With HSE06@PBE, we obtain for a freestanding sheet of 3R-WS2 (2 layers thick) a theoretical band-gap energy of 1.90 eV. As measured, WS2 (R3m) has an optical gap of 2.0 eV (nanostructure, 1 layer, 295 K, photoluminescence).
With PBEsol, we obtain for neutral antisite tantalum on the hafnium sublattice in Hf4TaC5 (space group I4/m, No. 87) (30 atoms per supercell, pure elements as reference) a formation energy of 0.64 eV.
With LDA (VWN), we obtain for the (111) face of Ni (space group Fm-3m, No. 225) (thickness t = 4.1 Å) a density of states within about 0.2 eV of the Fermi energy of 2.102 states/eV per atom, a spin polarisation of the electronic states near the Fermi level of -82.30 % and a largest on-site spin moment of 0.729 μ_B.
With vdW-DF-cx, we obtain for neutral interstitial lithium in TiSn2Se6 (space group P-3m1, No. 164) (36 atoms per supercell, pure elements as reference) (remark: doubtful: it includes the strain energy of another functional's geometry) a formation energy of -1.66 eV.